Computed values

Crystal	Space group	System	measured	Theory	Theoretical band gap [eV]
hexagonal ZnTe	P6_3mc, no. 186	at a pressure of 6 GPa	ZnTe (P63mc): band gap = 2.3 eV (nanostructure, micro-photoluminescence of single nanowires at room temperature)	r²SCAN	2.17
SrZnPF	P4/nmm, no. 129	-	-	GGA-PBEsol	0.80
cooperite (PtS)	-	-4.5% biaxial strain parallel to (001)	unstrained PtS (P42/mmc): band gap = 0.64 eV (thermal gap)	HSE06@PBE	1.20
BeZnS2	P3m1, no. 156	uniaxially strained by +3% along [0001], zero transverse strain	-	GW (G0W0 from PBE)	4.24
cubic ZrN	-	at a pressure of 10 GPa	ZrN (NaCl type, Fm-3m) at ambient pressure: band gap = 0 eV (a metal, no gap)	LDA	0.00
Al3Pt	Pm-3n	-	-	WC	0.00
α-WC	-	uniaxially strained by +2.4% along [0001], zero transverse strain	unstrained WC (P-6m2): band gap = 0 eV (a metal, no gap)	r²SCAN	0.00
fcc Al	-	+1.5% equibiaxial strain in (001), other strain components zero	unstrained Al (Fm-3m): band gap = 0 eV (a metal, no gap)	r²SCAN	0.00
Ga3PAs2	I-4m2, no. 119	-	-	LDA	0.75
cristobalite-type BPO4	I-4	+2% biaxial strain in the (100) plane	-	r²SCAN	8.01
HT-LiCoO2	-	-	-	HSE06	4.20
TiGeSb	P4/nmm, no. 129	-	-	LDA	0.00
cubic ReO3	Pm-3m, no. 221	uniaxially strained by -2.25% along [110], zero transverse strain	unstrained ReO3 (Pm-3m): band gap = 0 eV (metallic, no gap)	GGA-PBEsol	0.00
cubic CdTe	-	-	band gap = 1.56 eV (bulk)	AM05	0.69
wurtzite MgSe	P63mc	+1% biaxial strain in the (0001) plane	unstrained MgSe (zincblende, F-43m): band gap = 4.0 eV	GGA-PBE	2.56
LaYO3	P3m1	at 6 GPa	-	LDA	4.01